DFT results

orthorhombic CeRuAl (Pnma, No. 62) / r2SCAN / magnetization M: 0.0 Bohr magnetons per atom
tetragonal Ho5GaS4 (I4/m, No. 87), (310) surface plane / RPBE / DFT (RPBE) adsorption energy for N*: -0.27 eV
monoclinic Nb2Tc2C3 (C2/m, No. 12) / r2SCAN / density: 8.31 g/cm^3 / cohesive energy per atom: 7.17 eV per atom / electronic DOS g(E_F): 0.457 per eV per atom
tetragonal Ru2Pt (I4/mmm, No. 139) / r2SCAN / mean atomic volume: 14 Å^3/atom
orthorhombic Ti2S (Pnnm, No. 58), interstitial carbon (C_i) / r2SCAN / C binding energy (one added atom): 1.70 eV / V(host + one C atom) − V(host): 4.4 Å³ / net cell magnetic moment change ΔM for one added C atom: 0.00 Bohr magnetons
monoclinic CeCoGa (C2/m, No. 12) / PBEsol / theoretical band-gap energy: 0.0 eV
LaCoSb2 (P4/nmm) / r²SCAN+rVV10 / magnetization M: 0.0 Bohr magnetons per atom
orthorhombic Nb9Mn2Ge8 (Pnma, No. 62) / r2SCAN / average formation energy E_f for a vacancy set: 1.17 eV
tetragonal AgZn2GaS4 (I-42m, No. 121) / G0W0@r²SCAN / theoretical electronic energy gap E_g in the G0W0 approximation: 2.97 eV
FeAl2O4 (I41/amd) / r²SCAN+U / largest local moment: 3.31 Bohr magnetons / magnetisation μ_0M: 0.00 T / lowest energy among non-FM spin configurations, referenced to FM: -15 meV per magnetic atom
tetragonal Y4ThPd15 (P4/mmm, No. 123) / r2SCAN / B_0: 140 GPa
rhombohedral CaNi4O8 (R-3m, No. 166), (01-15) surface plane / r2SCAN (remark: may be polar) / surface energy σ: 0.9 J/m²
monoclinic Co19Si8B4 (C2, No. 5), (11-1) surface plane / r2SCAN / surface energy σ: 2.4 J/m²
monoclinic TeSe5 (C2, No. 5) / r²SCAN+rVV10 (remark: no self-trapped carrier was found) / self-trapped hole (STH) binding energy: 0.00 eV
rhombohedral In7Te10 (R32, No. 155), interstitial sodium (Na_i) / r²SCAN+rVV10, against HSE06's band edges / donor level below the CBM: 0.31 eV / acceptor charge transition level referenced to the VBM: 1.41 eV / distance of the deepest charge transition level from the closer band edge: 0.31 eV
monoclinic ScV2O6 (Cm, No. 8) / r²SCAN+U (remark: the magnetic order is undecided) / magnetization M: 0.1 Bohr magnetons per atom
orthorhombic HgIn2Se3 (Pmma, No. 51) / r²SCAN+rVV10 / magnetization M: 0.0 Bohr magnetons per atom
alpha-SnS, (011) surface plane / r²SCAN+rVV10 / surface energy σ: 0.4 J/m²
C36 ZrFe2, (10-12) surface plane / r2SCAN / surface energy σ: 2.5 J/m²
Cs8Cd7In8RuF48 (Cm) / PBE0 (remark: the magnetic order is undecided) / magnetization M: 0.1 Bohr magnetons per atom
orthorhombic Pd5Al2Si (Pbam, No. 55), (201) surface plane / RPBE / DFT (RPBE) adsorption energy for H*: -0.27 eV / DFT (RPBE) adsorption energy for S*: -1.23 eV / ΔE_H* − ΔE_S* (RPBE): 0.96 eV
Rb6HgSe4 (P63mc) / r²SCAN+rVV10 / mean atomic volume: 37 Å^3/atom
tetragonal CaZnAl3 (I4mm, No. 107), (112) surface plane / the study of adsorption in HSE06+D4 (starting from r²SCAN's structures) / COOH adsorption energy (HSE06+D4): -1.76 eV / HSE06+D4 adsorption energy difference (COOH minus HCOO): 1.26 eV / HCOO adsorption energy (HSE06+D4): -3.02 eV
A15 V3Si (Pm-3n) / r²SCAN+rVV10 (remark: the magnetic order is undecided) / magnetization M: 0.2 Bohr magnetons per atom
rhombohedral CaAgF3 (R3c, No. 161) / a hybrid's calculation of manganese's light (HSE06 ΔSCF on r²SCAN+U's structure, scaled to measurement) / Mn²⁺ photoluminescence (PL) energy: 2.209 eV
trigonal Hf6CN (P-31c, No. 163), (2-1-12) surface plane / the study of a molecule's splitting in DFT (r²SCAN, on a path from the gas that only a learned potential relaxed) (remark: on (2−1−12)) / DFT-r2SCAN reaction barrier for H2 dissociation starting from the free molecule and clean surface: 0 eV
cubic MnPd7 (Fm-3m, No. 225), (111) surface plane / r2SCAN / surface energy σ: 1.5 J/m²
monoclinic Rb2TeO3 (C2/m, No. 12) / r2SCAN / density: 4.09 g/cm^3 / decomposition energy (negative if stable): 11 meV per atom / cohesive energy per atom: 3.65 eV per atom
orthorhombic TlVO3 (Pbcm, No. 57) / an optimally tuned hybrid with spin-orbit coupling / theoretical band-gap energy: 5.3 eV
I-phase Cu2MoS4, (001) surface plane / r²SCAN+D4 / surface energy σ: 0.2 J/m²
Tl2CdSiTe4 (I-42m) / HSE06 / theoretical E_g (direct): 1.06 eV / bandgap calculated with spin–orbit coupling (SOC): 0.83 eV
tetragonal Cu2CdGeSe4 / HSE06 / theoretical E_g (direct): 0.87 eV / bandgap calculated with spin–orbit coupling (SOC): 0.80 eV [experiment: band gap 1.29 eV (α, stannite type)]